Simulation summary

Sb2SiO5 (No. 15) by r2SCAN+rVV10 => bulk modulus 70 GPa
Sc2SiBSe (P63/mmc) by r²SCAN => bulk modulus 120 GPa
Ca3Hf5N8 (R-3m) by r²SCAN => bulk modulus 209 GPa
MgHfH4 (No. 166) by GGA-PBEsol => bulk modulus 101 GPa
LaN (I4mm) by r²SCAN => bulk modulus 119 GPa; vs measured: LaN (Fm-3m): bulk modulus 135.5 GPa (powder, high-pressure XRD)
Ti2SiN (P63/mmc) by r²SCAN => bulk modulus 193 GPa
WH2 (No. 186) by r²SCAN => bulk modulus 238 GPa
Mn3Al (No. 221) by r²SCAN => bulk modulus 74 GPa
Mg2HfB6 (No. 65) by GGA-PBEsol => bulk modulus 187 GPa
divanadium pentoxide (V2O5) (No. 85) by r2SCAN+rVV10 => bulk modulus 38 GPa; vs measured: V2O5 (Pmmn): bulk modulus 50 GPa
Y3Pd7Au2 (No. 139) by r²SCAN => bulk modulus 135 GPa
WTe (P63/m) by r2SCAN+rVV10 => bulk modulus 32 GPa
Rb8Ge4Sb4O3S13I4 (P1) by r2SCAN+rVV10 => bulk modulus 16 GPa
Gd2Fe3Ni7 (P2/m) by r²SCAN => bulk modulus 146 GPa
CmVO4 (No. 14) by r²SCAN => bulk modulus 113 GPa
Ga2Al3SI9 (P1) by r²SCAN => bulk modulus 6 GPa